DFT results

## Ba2PbS3 in P-3m1, on the lattice of Ba2CaS3
GLLB-SC results
calculated band gap: 3.78 eV

## Mg3Cd2ZnTe6 in P-4m2, +1.5% uniaxial strain along [001]
DFT-HSE06 results
calculated band gap: 2.31 eV

## CsAuHgS<sub>2</sub> in #67
DD-RSH-CAM results
calculated band gap: 2.98 eV

## P in #221
DFT (LDA) results
calculated band gap: 0.00 eV
observed: P (black phosphorus (orthorhombic), Cmce): band gap = 0.33 eV (4.4 K, scanning tunneling spectroscopy)

## ScInPbCl<sub>6</sub> in #149, +0.5% uniaxial deformation along [0001]
DFT-PBEsol results
calculated band gap: 2.81 eV

## Hf<sub>3</sub>TiC<sub>2</sub>Se<sub>2</sub> in #164
SCAN+rVV10 results
calculated band gap: 0.00 eV

## MgAgCl3 in P-31m
DFT-PBEsol results
calculated band gap: 3.13 eV

## ε-NbN, at p = 6 GPa
TM results
calculated band gap: 0.00 eV
observed: NbN (Fm-3m) at ambient pressure: band gap = 0 eV (a metal, no gap)

## In<sub>2</sub>AlN<sub>2</sub>As in #156, in the unit cell of In<sub>2</sub>AlN<sub>2</sub>P
DFT-r2SCAN results
calculated band gap: 0.00 eV

## BiAs<sub>3</sub>Se<sub>6</sub> in #11, biaxially strained by +1.5% in the (001) plane
B3LYP results
calculated band gap: 1.48 eV

## Pb<sub>4</sub>S<sub>3</sub>Te in #65
DFT-HSE06 results
calculated band gap: 0.63 eV

## Hf<sub>6</sub>VSb<sub>2</sub> in #189, at p = 6 GPa
DFT-HSE06 results
calculated band gap: 0.00 eV

## ScZrBi in #139, (110) plane strained biaxially by -4.5%, remaining dimensions unchanged
DFT-PBEsol results
calculated band gap: 0.00 eV

## C4H9N in P21/c, +2.25% shear strain between [100] and [010]
CAM-B3LYP results
remark: doubtful: the cell may not be fully relaxed
calculated band gap: 8.68 eV

## CrAsSiO in #59, ferromagnetic alignment
PBEsol+SOC results
calculated band gap: 0.00 eV

## Sn<sub>4</sub>GeTe<sub>5</sub> in #79, (001) plane strained biaxially by +3%, remaining dimensions unchanged
DFT-HSE06 results
calculated band gap: 0.87 eV